Calculated properties

ordered HfTaTe₀.₂₅Se₀.₇₅ in I4mm | HSE06+D3(BJ) | computed energy gap: 0.0 eV
LaOH in F4̄3m | HSE12s | computed smallest direct gap: 5.059 eV
CoNiZnGe(110) surface in F4̄3m, 6.0 Å thick | DFT-HSE06 (remark: doubtful: it includes the strain energy of another functional's geometry) | surface energy: 1.2 J/m2
YAgSnPbS₄ in P2/m | DFT-PBEsol | elastic-constant Debye temperature T_D: 250.5 K
SrCu₂Se₂(101̄1) surface in P3̄m1, 9.5 Å thick | WC (remark: doubtful: it includes the strain energy of another functional's geometry) | surface energy: 0.2 J/m2
Bi2SeO6 in Ccce, (110) surface, 10.7 Å film | DFT-HSE06 | surface energy: 0.1 J/m2
perite PbBiO₂Cl | HSEsol | computed smallest direct gap: 3.085 eV [measured: optical gap = 2.45 eV (at an unstated temperature, by diffuse reflectance, on a powder)]
Ir₃Co₁₁ in P6̄m2, gold atom occupying a cobalt lattice site (Au_Co) (site 5 of 6), 9.09% Au-doped | HISS (remark: doubtful: the cell isn't fully relaxed) | mean density of states in a window of roughly ±0.4 eV centred on E_F: 0.302 states/eV per atom | spin polarization around the Fermi energy: -19.35 % | total magnetization of the cell: 23.27 Bohr magnetons | maximum site-projected spin moment: 2.466 Bohr magnetons
ZrPtSi in P6̄2m | HSE12 | computed energy gap: 0.0 eV
YbRhIn₅ in P4/mmm | DFT-r2SCAN (remark: doubtful: the average over energy may be far from the value at the Fermi level itself, and can even change the other way) | mean density of states in a window of roughly ±0.4 eV centred on E_F: 1.323 states/eV per atom
Nb₂VS₆ in P3̄1m | DFT (LDA) | mean density of states in a window of roughly ±0.4 eV centred on E_F: 0.605 states/eV per atom | spin polarization around the Fermi energy: 9.63 % | maximum site-projected spin moment: 0.818 Bohr magnetons
RbCdSbBr2Cl4 in C2 | DFT-r2SCAN | calculated density: 3.342 g/cm^3 | mean nearest-neighbour (NN) spacing: 2.739 Å | unit cell dimension a: 7.130 Å | lattice parameter b: 11.87 Å | lattice parameter c: 7.306 Å | lattice angle β of the conventional cell: 93.40 deg